Computed values

3R-LaCuO2, (0001) plane strained biaxially by +1.2% by rev-vdW-DF2 (remark: without LO-TO splitting) → highest zone-center phonon frequency 625 cm⁻¹ [experimental value: unstrained LaCuO2 (3-layer polytype, R-3m): highest zone-centre phonon 652 cm⁻¹ (powder, Raman)]
tetragonal Sc3Co2Ga [P4/mmm, no. 123], uniaxial [001] strain of -3.6% by PET-OMat-S (machine-learned potential) (remark: without LO-TO splitting) → highest zone-center phonon frequency 305 cm⁻¹